TiNb5C4 (titanium niobium carbide) (space group C2/m, #12); r2SCAN; volume: 13.0 Å3/atom
Sc5Co2In4 (space group Pbam); r²SCAN+rVV10; volume: 19.5 Å3/atom
Pd2GaTe (space group Pmc21); r2SCAN; volume: 18.8 Å3/atom
ScOBr (space group Pmmn); r²SCAN+rVV10; volume: 20.1 Å3/atom [observed: volume = 20.36 Å³/atom (293 K, diffraction)]
inverse spinel MgFe2O4 (space group Imma, #74); HSE06; volume: 10.4 Å3/atom [observed: MgFe2O4 (P4122): volume = 9.98 Å³/atom (diffraction)]
Hf5IrSb2 (hafnium iridium antimonide) (space group I4/mcm, #140); r2SCAN; volume: 20.9 Å3/atom
LiTaO2 (lithium tantalum oxide) (space group P6_3/mmc, #194); r²SCAN+rVV10; volume: 9.4 Å3/atom
HfMoN2 (hafnium molybdenum nitride) (space group Pnma, #62); r2SCAN; volume: 10.8 Å3/atom
Ag2CdSiSeS3 (space group Cm, #8); r2SCAN; volume: 23.0 Å3/atom
Mg4MnTe4Se (space group I-4, #82); r²SCAN+rVV10; volume: 31.4 Å3/atom
Mg8Zn7GeSi16As32 (space group I-4, #82); r²SCANh; volume: 22.5 Å3/atom
TiSn2O6 (titanium tin oxide) (space group P-42_1m, #113); HSE06; volume: 11.4 Å3/atom